* Li-Gd-Sn compound LiGdSn2 (#63): Meep, on r2SCAN wire grid polarizer contrast ratio at 365 nm 32.5 dB, pass-axis transmittance of the wire grid at 365 nm 66 %
* Li3AuS2 (lithium gold sulfide) (#72), (121)-oriented surface: DFT-r2SCAN valence band maximum below the vacuum level 4.72 eV
* BeTe (F-43m), temperature: 300, mass of: Be, mass: 40.0: Boltzmann equation in r2SCAN, with Be's mass set to 40 off-diagonal share of the phonon thermal conductivity at room temperature from r2SCAN Boltzmann transport with one atomic species assigned a different mass 0.34 %, four-phonon contribution to the total scattering rate of heat-carrying phonons at room temperature with one element's mass modified (BTE, r2SCAN) 9.6 %, Λ_50 at room temperature (phonon BTE, r2SCAN, mass of one element changed) 231.8 nm, a-axis lattice thermal conductivity κ_lat at room temperature with mass substitution on one element (r2SCAN, phonon BTE) 47.64 W m⁻¹ K⁻¹, phonon thermal conductivity along the b axis at room temperature from r²SCAN Boltzmann transport calculations with the mass of one atomic species modified 47.64 W m⁻¹ K⁻¹, c-axis lattice thermal conductivity at room temperature from the Boltzmann transport equation in r2SCAN with the atomic mass of one element altered 47.64 W m⁻¹ K⁻¹
* Ga2Ge2S5 (Pna21): DFT-r2SCAN modulus of rigidity 19 GPa, modulus of elasticity in tension 47 GPa
* clinopyroxene ScNaGe2O6: DFT-r2SCAN bulk modulus 82 GPa [expt.: bulk modulus = 79 GPa (single crystal, single-crystal X-ray diffraction in a diamond-anvil cell)]
* Ba-Zn-In compound Ba2Zn3In5 (#72): r2SCAN with the coupling to phonons r2SCAN electronic specific heat coefficient γ, including any spin-orbit correction 13.71 mJ/(mol K²)
* Sn7GeO16 (#71): Boltzmann equation in r2SCAN ratio of largest to smallest principal lattice thermal conductivity at room temperature from the phonon Boltzmann equation at the r²SCAN level 1.18, lattice thermal conductivity along the least conductive direction at room temperature (BTE, r2SCAN) 24.66 W m⁻¹ K⁻¹, mean relative spectral width of the phonon modes at room temperature from Boltzmann transport theory at the r²SCAN level 0.90 %, orientation-averaged phonon thermal conductivity at room temperature from r²SCAN Boltzmann transport calculations 26.36 W m⁻¹ K⁻¹
* titanium disulfide (#164): DD-RSH-CAM calculated E_g 0.76 eV [expt.: band gap = 0.17 eV (1T)]
* ZrBi (Cmcm): DFT-r2SCAN D_calc 9.82 g cm⁻³, energy relative to the most stable decomposition products -50 meV atom⁻¹, cohesive energy E_c 4.46 eV per atom, density of states at the Fermi energy 0.62 per eV per atom
* RaTa7O9 (radium tantalum oxide) (#123): Ziman's formula (on r2SCAN's electron-phonon coupling, with PBEsol's spin-orbit correction) temperature coefficient of resistivity (TCR) due to electron-phonon scattering at room temperature 0.394 % per K
* SrSn3Te4 (strontium tin telluride) (#166), temperature: 600, bands: hse06, carriers: holes, doping: 19: strained cells' levels (r2SCAN, without spin-orbit coupling) hole deformation potential 4.0 eV
* Ni8Si (nickel silicide) (#139): r2SCAN, quasi-harmonic to first order r²SCAN orientation-averaged coefficient of linear thermal expansion at room temperature 11.2 ×10⁻⁶ K⁻¹, mean α_L (r²SCAN, 300–1000 K) 12.1 ×10⁻⁶ K⁻¹, r2SCAN-calculated mean Grüneisen constant at room temperature 2.01, thermal pressure coefficient αK_T at room temperature calculated with r²SCAN 7.38 MPa/K
* TiW2O8 (titanium tungsten oxide) (#15): an optimally tuned hybrid (PBE-based, with a spin-orbit correction) calculated optimally tuned hybrid-functional separation between the lowest direct gap and the fundamental gap 0.13 eV
* MgFeGe (P4/nmm): Meep, on r2SCAN wire grid polarizer contrast ratio at 365 nm 31.1 dB, pass-axis transmittance of the wire grid at 365 nm 65 %
* DySbO4 (#2): DFT-r2SCAN (remark: 4f levels left out) calculated E_g 3.22 eV
* Ba3ThSe7 (barium thorium selenide) (#44): phonons at Γ and the response to a field (r2SCAN+rVV10) total (electronic + ionic) dielectric constant passed to AMSET 12.0, effective polar-mode energy E_po 21 meV
* NaBC (#194): r2SCAN with the gap of HSE06, with independent particles extinction coefficient κ of the film at a wavelength of 248 nm 1.37, index of refraction of the film at 248 nm 1.66
* K4Ta3NbO12 (potassium tantalum niobium oxide) (#166): MPB, on r2SCAN with the gap of HSE06 minimum wavelength for anomalous GVD in a waveguide 718 nm
* La2MoO6 (lanthanum molybdenum oxide) (#142): DFT-r2SCAN largest eigenvalue of κ_lat (r2SCAN, phonon BTE, T = 300 K) 3.44 W m⁻¹ K⁻¹
* zirconium silicon telluride (#129): Meep, on r2SCAN+rVV10 extinction ratio of the wire-grid polarizer at 365 nm 32.5 dB, optical transmittance of the wire grid at a wavelength of 365 nm 64 %
* RbAuS (rubidium gold sulfide) (#63): DFT-HSE06 calculated smallest direct band-gap energy E_g,dir 3.15 eV
* Th-Tc-Al compound ThTc2Al10 (#63), (010)-oriented surface: DFT-r2SCAN surface energy σ 1.56 J/m²
* Au2CuAsO4 (#1), temperature: 300: PET-OMAD, anharmonic (SCPH), on a structure that the potential relaxed and DFT didn't σ^A (300 K, SCPH, MLIP, no zero-point motion) 0.29
* Ag3Pb2Cl7 (silver lead chloride) (#8): r2SCAN+rVV10 modulus of rigidity 11 GPa, modulus of elasticity in tension 31 GPa
* tetragonal LaOF (P4/nmm): DFT-r2SCAN D_calc 5.97 g cm⁻³, energy relative to the most stable decomposition products -58 meV atom⁻¹, cohesive energy E_c 6.71 eV per atom [expt.: LaOF (CaF2 type, Fm-3m): density = 6 g/cm³ (X-ray density from lattice constants, X-ray diffraction)]
* CuAl2Se4 (copper aluminum selenide) (#121): phonons alone in r2SCAN, at 300 K r2SCAN electron mean free path at room temperature 4.6 nm
* Pb4SiS6 (Cc): an optimally tuned hybrid with spin-orbit coupling calculated E_g 2.04 eV
* LaRu2C2 (lanthanum ruthenium carbide) (#139), spin-orbit: if heavy: DFT-r2SCAN 300 K resistivity of 8-nm-wide square nanowires from r2SCAN, corrected for spin-orbit interaction where applicable 48.5 micro-ohm cm
* LaZnGe2 (P21/m): DFT-r2SCAN net magnetization 0.00 Bohr magnetons per atom
* sodium aurate (#63): r2SCAN+rVV10 modulus of rigidity 19 GPa, modulus of elasticity in tension 52 GPa
* Ga2Te2S (#9): r2SCAN+rVV10 volume per atom 28.4 Å³ per atom
* orthorhombic rhodium silicide: r2SCAN, for the best-conducting or the mean polarisation (remark: above a zero of ε1 at 1.20 eV that is too damped to count) lowest plasmon energy for the electric field along the most conductive direction or averaged over directions 21.43 eV